Simulation summary

Compound & Space group & System & Method & Remark & Highest Γ-point phonon frequency [1/cm] & measured \\
\hline
Al3N2P & Imm2 & - & DFT (PBEsol) & without LO-TO splitting & 652 & - \\
rutile SnO2 & - & started as Pnnm & PET-OMAD-S (machine-learned potential) & without LO-TO splitting & 723 & highest zone-centre phonon = 776 cm⁻¹ (rutile, B2g Raman) \\
wurtzite CdS & P6_3mc & - & DFT (PBEsol) & without LO-TO splitting & 296 & CdS (F-43m): highest zone-centre phonon = 246 cm⁻¹ (film, 4.1 nm, 100 K, in situ resonant Raman) \\
CaC2-type YC2 & - & - & DFT (r2SCAN) & without LO-TO splitting & 1679 & - \\
TiSiC2 & P3m1 & - & PET-MAD-S 1.6 (machine-learned potential) & without LO-TO splitting & 790 & - \\
alpha-Ti & P6_3/mmc & - & DFT (PBEsol) & without LO-TO splitting & 192 & - \\
antiperovskite Sc3InC & Pm-3m & - & PET-OMAD-S (machine-learned potential) & without LO-TO splitting & 433 & - \\
CaSiF6 & Fm-3m & - & DFT (PBEsol) & without LO-TO splitting & 710 & - \\
GaAl3P2As2 & P-4m2 & - & DFT (PBEsol) & without LO-TO splitting & 431 & - \\
beta-Sn & - & at 1 GPa & DFT-LDA & without LO-TO splitting & 141 & Sn (beta-Sn, body-centred tetragonal, I41/amd) at ambient pressure: highest zone-centre phonon = 125.1 cm⁻¹ (300 K, Raman scattering) \\
TiRhAl2 & P4/mmm & - & DFT (r2SCAN) & without LO-TO splitting & 394 & - \\
TaRuCo2 & P4/mmm & - & PET-OMAD-S (machine-learned potential) & without LO-TO splitting & 249 & - \\
T2-MgAl2C2 & P-3m1 & at 4 GPa & DFT (PBEsol) & without LO-TO splitting & 671 & - \\
CoAl3 & P4/mmm & - & PET-OMat-S (machine-learned potential) & without LO-TO splitting & 296 & - \\
NiAs-type TiS & - & - & DFT (PBEsol) & without LO-TO splitting & 361 & - \\
RuAl & P-6m2 & - & DFT (r2SCAN) & without LO-TO splitting & 391 & - \\